Simulation summary

Calculations on Pt1 Ta1 (#129) with r2SCAN meta-GGA yield a V/N of 16.7 A^3/atom.

With r2SCAN+D4, we obtain for Cs2Be2Br3Cl3 (P1) an average electron effective mass of 0.39 mₑ.

With HSE06 hybrid DFT, we obtain for N1 Ti2 (#164) a formation enthalpy of -1.40 eV per atom. In the lab, N1 Ti2 (P42/mnm) shows a formation enthalpy of -397.4 kJ/mol (handbook value quoted as experimental).

Calculations on Al2 Mg1 S4 (#166) with PBEsol+D3 yield a formation enthalpy of -1.32 eV per atom.

With r2SCAN-L, we obtain for Al1 Ir3 Pb2 (#123) a formation enthalpy of 0.05 eV per atom.

Calculations on Hf1 Hg1 Ti1 (#129) with DFT (PBEsol) yield an electronic density of states near the Fermi level (within about 0.2 eV) of 1.071 states/eV per atom, a G_VRH of 33.46 GPa, a polycrystalline Young's modulus (Hill) of 91.43 GPa, a second-order elastic constant C11 of 136.2 GPa, a second-order elastic constant C12 of 112.3 GPa and a second-order elastic constant C13 of 99.31 GPa.

Calculations on Fe1 Mn1 Ni5 Pt1 (#123) with r2SCAN meta-GGA yield an electronic density of states near the Fermi level (within about 0.2 eV) of 0.809 states/eV per atom, a spin polarisation in the vicinity of the Fermi level of -59.54 % and a largest atomic spin magnetic moment of 3.767 Bohr magnetons.

Calculations on Nb1 Sn1 Ti2 (#40) with WC (remark: doubtful: it includes the strain energy of another functional's geometry) yield a formation enthalpy of -0.29 eV per atom.